[HSE] NiHf2Si2 (space group Immm, no. 71): lowest zone-center optical phonon frequency (negative if imaginary) = 134.4 1/cm
[r2SCAN+D3(BJ)] ZnAgPO4 (space group I-4, no. 82), (001)-plane biaxial strain: -0.8%: lowest zone-center optical phonon frequency (negative if imaginary) = 80.58 1/cm, mean high-frequency relative permittivity = 2.912, directionally averaged long-wavelength refractive index = 1.706, birefringence Δn (n_e − n_o) = -0.007
[r²SCAN] PbMnY (space group P63/mmc, no. 194), at the lattice parameters of ScMnPb: DOS within ~0.2 eV of E_F = 0.743 states/eV per atom, near-E_F spin polarization = -43.02 %, largest local spin magnetic moment μ_spin = 3.871 μB
[MACE-MPA-0 (machine-learned potential)] BaSb2As2O11 (space group R-3m, no. 166): lowest zone-center optical phonon frequency (negative if imaginary) = -168.2 1/cm
[HSE] Co2FeAl (space group Fm-3m), -0.75% uniaxial strain along [111]: V/N = 11 Å^3/atom
[GGA-PBEsol] WV4Ti (space group F-43m, no. 216), (001)-plane biaxial strain: -1%: DOS within ~0.2 eV of E_F = 1.465 states/eV per atom, strain-induced change in total energy = 2.117 meV/atom, avg. in-plane stress (+ = tension) = -2.616 GPa
[DD-RSH-CAM+SOC] SrO (space group P42/mnm, no. 136), at the lattice parameters of BaO: computed direct gap E_g,dir = 5.122 eV; vs experiment: SrO (Fm-3m): smallest direct gap = 5.79 eV (at X, at an unstated temperature, by optical measurements, on a single crystal)
[MACE-MPA-0 (machine-learned potential)] Ca4TiSiO8 (space group Cmmm): highest Γ-point phonon frequency of the simulation cell = 852.2 1/cm
[r²SCAN] Sn2InCuBa (space group Imm2, no. 44), at the lattice parameters of BaPtInSn2: average nearest-neighbor distance ⟨d_NN⟩ = 2.861 Å, average distance from the Cu site to its 5 nearest neighbors = 2.695 Å
[r²SCAN] InPd2F8 (space group C2/m, no. 12), -0.5% [010] uniaxial strain: lowest zone-center optical phonon frequency (negative if imaginary) = 67.07 1/cm
[r²SCAN] SnCdPb2Te4 (space group P4mm, no. 99), (110)-plane biaxial strain: -1.6%: lowest zone-center optical phonon frequency (negative if imaginary) = -45.63 1/cm
[r²SCAN] Pd5Pt (space group Cmmm): DOS within ~0.2 eV of E_F = 1.944 states/eV per atom